{"formula": "rhombohedral CoNi3Si4", "sg": "R3", "xc": "BLYP", "density of electronic states g(E) within roughly 0.2 eV on either side of the Fermi level [states/eV per atom]": 0.401}
{"formula": "orthorhombic AlB2P3", "sg": "Cmc21", "case": "under 16 GPa", "xc": "PBE", "density of electronic states g(E) within roughly 0.4 eV on either side of the Fermi level [states/eV per atom]": 0.080}
{"formula": "LiFePO4", "sg": "Pnma", "case": "+1.5% uniaxial strain along [100], other dimensions held", "xc": "BLYP", "remark": "not the ground state", "largest single-site spin moment (m_max) [μB]": 3.612, "measured": "unstrained LiFePO4 (olivine, orthorhombic, Pnma): ordered moment 4.09 μB (for Fe, quoted from earlier work)"}
{"formula": "hexagonal Li8GeO6", "sg": "P63cm", "case": "[1-100] axis strained uniaxially by +0.5%", "xc": "HSE06@PBE", "theoretical smallest direct gap [eV]": 5.404}
{"formula": "trigonal AlB2P2Sb", "sg": "P3m1", "xc": "PBEsol", "remark": "doubtful: the gap is so narrow that the bands may be inverted", "electron band mass [m0]": 0.34}
{"formula": "Y3Sc4AlN8", "sg": "Pmmm", "xc": "PBEsol", "volumetric mass density [g/cc]": 5.026, "average nearest-neighbour interatomic distance [Å]": 2.231, "a-axis lattice constant [Å]": 3.249, "lattice parameter b [Å]": 6.489, "length of lattice vector c [Å]": 9.175, "mean bond length between the Al site and its 6 nearest neighbours [Å]": 2.185}
{"formula": "hexagonal WMo2C3", "sg": "P-6m2", "case": "[1-100] axis strained uniaxially by -1%", "xc": "r²SCAN", "volume per atom [Å³/atom]": 10}
{"formula": "rhombohedral Mo4RuCo", "sg": "R-3m", "case": "under 6 GPa", "xc": "LDA", "volume per atom [Å³/atom]": 15}
{"formula": "tetragonal Mn2Al2PbSi", "sg": "P4mm", "xc": "LDA", "theoretical band-gap energy [eV]": 0.0}
{"formula": "PdAu7", "sg": "Cmmm", "case": "-1% uniaxial strain along [100]", "xc": "WC", "remark": "doubtful", "elastic strain energy [meV/atom]": 0.230}
{"formula": "Pb2ZrRuO6", "sg": "Pmm2", "xc": "PBE", "density of electronic states g(E) within roughly 0.2 eV on either side of the Fermi level [states/eV per atom]": 0.315, "spin polarization P close to the Fermi level [%]": -47.49, "largest single-site spin moment (m_max) [μB]": 1.287}
{"formula": "hexagonal HfSiC2", "sg": "P63mc", "xc": "PBEsol", "remark": "without LO-TO splitting", "highest phonon wavenumber at q = 0 (without LO–TO splitting) [1/cm]": 814}